LaSrO2Br (space group No. 107) was studied in DFT-PBEsol, where its volume per atom equals 22.0 Å3/atom.
Sr2ZrPt3Sb4 (space group P-4m2) (+2.4% biaxial strain in the (001) plane) was studied in TM, where its volume per atom equals 24.2 Å3/atom.
V8CrW (space group No. 12) was studied in DFT-r2SCAN, where its volume per atom equals 13.3 Å3/atom.
In the lab, unstrained Li2SiO3 (Cmc21) shows a volume of 9.84 Å³/atom (diffraction). lithium metasilicate (Li2SiO3) (space group No. 36) (+3.6% [010] uniaxial strain) was studied in DFT-PBEsol, where its volume per atom equals 10.0 Å3/atom.
C5H5ClIP (space group No. 11) was studied in r2SCAN+D3(BJ)-ATM, where its volume per atom equals 16.3 Å3/atom.
Zr5Ru4Co (space group No. 123) was studied in DFT-PBEsol, where its volume per atom equals 16.6 Å3/atom.
carbon disulfide (CS2) (space group No. 136) was studied in rVV10, where its volume per atom equals 25.8 Å3/atom.
Pb2Sn2SeS3 (space group I4/mmm) was studied in DFT-PBEsol, where its volume per atom equals 25.4 Å3/atom.
Within DFT (LDA), Fe3GaZn2 (space group No. 123) (remark: doubtful: it relaxed to a cell whose proportions differ from the given one's by over 8%) is found to have a volume per atom of 11.3 Å3/atom.
In the lab, unstrained V3Au (Pm-3m) shows a volume of 15.57 Å³/atom (diffraction). A15 V3Au ((111) biaxial strain, ε = +1.5%) was studied in MS-PBEl, where its volume per atom equals 14.3 Å3/atom.
TaW7 (space group No. 123) ((100) biaxial strain, ε = -1%) was studied in PET-MAD-S 1.6 (machine-learned potential), where its volume per atom equals 16.0 Å3/atom.
SrCaMg2Ag4 (space group Pmm2) (+2.4% biaxial strain in the (010) plane) was studied in DFT-PBEsol, where its volume per atom equals 24.2 Å3/atom.
Within DFT-HSE06, CaLi (space group No. 221) is found to have a volume per atom of 32.5 Å3/atom.
Within SevenNet-l3i5 (machine-learned potential), BeCd5O6 (space group No. 156) is found to have a volume per atom of 15.5 Å3/atom.
In2Ga3Al2P7 (space group No. 160) (+0.75% [1-100] uniaxial strain) was studied in MACE-MPA-0 (machine-learned potential), where its volume per atom equals 22.5 Å3/atom.
Experimentally, SrSnO3 (Pnma) at ambient pressure has a volume of 13.07 Å³/atom (diffraction). Within rigid-ion Morse (force field), tetragonal strontium stannate (space group No. 140) (under an applied pressure of 3 GPa) is found to have a volume per atom of 13.1 Å3/atom.
Nb5Pt (space group C2/m) was studied in WC, where its volume per atom equals 17.2 Å3/atom.
AlGa3AsSb3 (space group P3m1) (-1% biaxial strain in the (0001) plane) was studied in DFT-r2SCAN, where its volume per atom equals 27.1 Å3/atom.
CdZn4Se4Te (space group R3m) (+2% biaxial strain in the (0001) plane) was studied in Stillinger-Weber (force field), where its volume per atom equals 25.3 Å3/atom.
NpIr2Ge2 (space group No. 139) was studied in SevenNet-l3i5 (machine-learned potential), where its volume per atom equals 18.1 Å3/atom.
As measured, SrRuO3 (Pnma) at ambient pressure has a volume of 12.08 Å³/atom (diffraction). Within DFT-HSE06, SrRuO3 (space group P63mc) (at 5 GPa) is found to have a volume per atom of 12.8 Å3/atom.
Within SevenNet-0 (machine-learned potential), Mn5Ta (space group No. 189) is found to have a volume per atom of 12.2 Å3/atom.
Ga5N2As2Sb (space group No. 160) was studied in PET-OMAD-S (machine-learned potential), where its volume per atom equals 18.8 Å3/atom.
Within SOGGA, Ti3Zr3VBi2 (space group No. 189) is found to have a volume per atom of 20.0 Å3/atom.
Within DFT-PBEsol, Nb2Si3C5 (space group No. 119) ((001) biaxial strain, ε = -3.6%) is found to have a volume per atom of 11.3 Å3/atom.
Within DFT-HSE06, TlPbGeO3F (space group No. 187) (under an applied pressure of 5 GPa) is found to have a volume per atom of 18.5 Å3/atom.
Within DFT-HSE06, ZrNb3C2P2 (space group No. 156) is found to have a volume per atom of 13.9 Å3/atom.
InSe3 (space group No. 63) was studied in r2SCAN+D3(BJ), where its volume per atom equals 23.6 Å3/atom.
Within DFT-r2SCAN, Bi5CN4 (space group I4/m) (remark: doubtful: it relaxed to a cell whose proportions differ from the given one's by over 8%) is found to have a volume per atom of 18.0 Å3/atom.
Within DFT-PBEsol, Sn4SSeTe2 (space group No. 65) is found to have a volume per atom of 28.1 Å3/atom.
B2SbAs (space group Cm) (Cm order with 50% unlike pairs) was studied in DFT-PBEsol, where its volume per atom equals 15.6 Å3/atom.
Within HISS, Ba3Al2In4 (space group No. 12) (under an applied pressure of 1.5 GPa) is found to have a volume per atom of 31.0 Å3/atom.